r2SCAN predicts that Ga₃InAl₂N₃As₃ [P31m, trigonal] has a volume of 17 Å3/atom.
PET-OMat-S (machine-learned potential) predicts that VFeSb [F-43m] (remark: without LO-TO splitting) has a maximum zone-center phonon frequency (no LO-TO splitting) of 276 1/cm.
PW91 predicts that Ni2SnSi [Pmm2] (on the lattice of Ni2GeSi) has a DOS within ~0.2 eV of EF of 0.285 states/eV per atom and an average band velocity magnitude at EF of 6.407 10⁵ m/s.
PBEsol predicts that GaPdLiH₆ [P-31c, trigonal] has a theoretical band gap of 0.0 eV.
When NbTiCN (alloy, Fm-3m) is measured, the Young's modulus is 460 GPa (sound velocity) and the Poisson's ratio is 0.22 (sound velocity). PET-MAD-S 1.6 (machine-learned potential) gives NbTiCN [P-6m2, hexagonal] an arithmetic mean of the Voigt and Reuss shear moduli of 92.39 GPa, a polycrystalline Young's modulus (Hill) of 239.9 GPa, a Hill-averaged Poisson ratio of 0.298, a vL (polycrystal) of 7.552 km/s, a transverse sound velocity vt of the polycrystalline aggregate of 4.049 km/s and an elastic Debye temperature θD of 583.4 K.
TPSS gives VTiN₂ [R-3m, rhombohedral] a DOS within ~0.2 eV of EF of 0.546 states/eV per atom and an average band velocity magnitude at EF of 4.665 10⁵ m/s.
Experiment gives CdS (F-43m) a band gap of 2.4 eV (sphalerite). r2SCAN predicts that zincblende CdS [F-43m, cubic] has a theoretical band gap of 1.4 eV.
r2SCAN predicts that ordered In₀.₂₅Ga₀.₂₅Al₀.₅N [P-6m2, hexagonal] (at a pressure of 6 GPa) has a reciprocal of the direction-averaged inverse hole effective mass of 0.597 m₀.
LDA predicts that CrO3 [Ama2] (+1.6% biaxial strain in the (010) plane, other dimensions held) has a strain energy Es of 1.856 meV/atom and a mean in-plane normal stress in the tension-positive convention of 1.432 GPa.
PBE predicts that Mo [Fm-3m] (remark: doubtful: the cell is unstable against strain in DFT) has an elastic modulus C11 of 109.2 GPa, an elastic modulus C12 of 303.0 GPa and an elastic modulus C44 of -5.48 GPa.
mBJ gives Sc₂AsPO₈ [I-4m2, tetragonal] ((001) in-plane biaxial strain of -1.5%) an effective mass of electrons of 0.89 m₀.
PBE gives CoRu [R-3m, rhombohedral] (remark: not the ground state; doubtful: it includes the strain energy of another functional's geometry) a formation energy from the elements of 0.2 eV/atom.
r2SCAN gives MoTaS₂Se₂ [P3m1, trigonal] ((0001) in-plane biaxial strain of +1.5%) (remark: doubtful: the average over energy may be far from the value at the Fermi level itself, and can even change the other way) a DOS within ~0.4 eV of EF of 0.337 states/eV per atom.
MACE-MPA-0 (machine-learned potential) predicts that CrMo₂Ta₃N₆ [P3m1, trigonal] ((0001) in-plane biaxial strain of -0.5%) has a volume of 10 Å3/atom.
rev-vdW-DF2 predicts that Ge₂Sc₂Se₅ [P-3m1, trigonal] has an effective mass of electrons of 0.24 m₀.
rev-vdW-DF2 gives MnNbSe4 [P-6m2] a ρ_calc of 6.175 g/cc, an avg. NN distance rNN of 2.533 Å, a lattice constant a of 3.407 Å, a c-axis lattice parameter of 12.41 Å and a mean Mn-site bond distance (CN = 6) of 2.468 Å.
As measured, unstrained BP (F-43m) has a volume of 11.77 Å³/atom (diffraction). r2SCAN+D3(BJ)-ATM gives zinc-blende BP [F-43m] (+2.25% biaxial strain in the (001) plane) a volume of 12 Å3/atom.
PBE predicts that SnTiBa₂O₆ [P4mm, tetragonal] ((001) in-plane biaxial strain of -1%) has a strain component in the direction normal to (001) of 0.951 %.
B3LYP gives ordered Ge₀.₅Si₀.₅O₂ [P2₁2₁2, orthorhombic] (at a pressure of 8 GPa) a theoretical band gap of 5.5 eV.
MACE-MPA-0 (machine-learned potential) predicts that CoPtSi [F-43m, cubic] has an arithmetic mean of the Voigt and Reuss shear moduli of 64.76 GPa, a polycrystalline Young's modulus (Hill) of 173.6 GPa, an elastic modulus C11 of 289.6 GPa, an elastic modulus C12 of 127.4 GPa, an elastic modulus C44 of 55.69 GPa and a Hill-averaged Poisson ratio of 0.341.
r2SCAN gives TaLuO₄ [P-4m2, tetragonal] (remark: doubtful: it includes the strain energy of another functional's geometry) a formation energy from the elements of -3.4 eV/atom.
PBEsol gives Sc₂Te₃ [C2/c, monoclinic] ((001) in-plane biaxial strain of +3%) a strain energy Es of 10.27 meV/atom and a mean in-plane normal stress in the tension-positive convention of 2.256 GPa.
In the lab, PtCs2Cl6 (Fm-3m) shows a refractive index of 1.757 (on a powder). PBE predicts that PtCs₂Cl₆ [Fm-3m, cubic] (uniaxial strain ε = +0.75% along [001]) has a lowest zone-center optical phonon frequency (negative if imaginary) of 41.27 1/cm, a one-third of the trace of the high-frequency dielectric tensor of 2.912, an isotropically averaged refractive index n(λ → ∞) of 1.706 and a double refraction (ne − no) of 0.000.
PBE gives MnCuBaYO₅ [P4mm, tetragonal] a total magnetic moment per atom of 0.4 μB per atom.
In the lab, MnSiO3 (rhodonite, P-1) shows a formation enthalpy of -1319 kJ/mol (298.15 K). PBE+U predicts that MnSiO3 [C2/c] has a formation energy from the elements of -2.8 eV/atom.
PBE+U predicts that CrPdSr₃O₆ [C2/c, monoclinic] has a maximum site-projected spin moment of 3.660 Bohr magnetons.
MACE-MPA-0 (machine-learned potential) predicts that Ti₆BSi₂ [P-62m, hexagonal] ((0001) in-plane biaxial strain of -0.8%) has a strain energy Es of 1.558 meV/atom and a mean in-plane normal stress in the tension-positive convention of -2.142 GPa.
PBEsol gives Ga3P2As [P3m1] a ρ_calc of 4.580 g/cc, an avg. NN distance rNN of 2.367 Å, a lattice constant a of 3.897 Å, a c-axis lattice parameter of 9.540 Å and a mean Ga-site bond distance (CN = 4) of 2.386 Å.
PBE gives Ni₅Fe₃ [Pmm2, orthorhombic] ((001) in-plane biaxial strain of +0.5%) a lattice constant a of 2.521 Å, a b lattice parameter of 7.088 Å, a c-axis lattice parameter of 5.052 Å, a ρ_calc of 8.480 g/cc, an avg. NN distance rNN of 2.489 Å and a distance from nickel to the closest atom in its first coordination shell of 2.475 Å.
SevenNet-0 (machine-learned potential) predicts that ordered Ga₀.₂₅In₀.₇₅As [Pmm2, orthorhombic] has an arithmetic mean of the Voigt and Reuss shear moduli of 19.37 GPa, a polycrystalline Young's modulus (Hill) of 50.77 GPa, a Hill-averaged Poisson ratio of 0.310, an empirical Vickers hardness estimate of 2.925 GPa, a vL (polycrystal) of 3.657 km/s and a transverse sound velocity vt of the polycrystalline aggregate of 1.917 km/s.
vdW-DF-cx predicts that Ca₃O₂Se [I4/mmm, tetragonal] has a formation energy from the elements of -2.6 eV/atom.
SevenNet-0 (machine-learned potential) predicts that PbB₂GeO₆ [R-3, rhombohedral] has a bulk modulus of 116 GPa.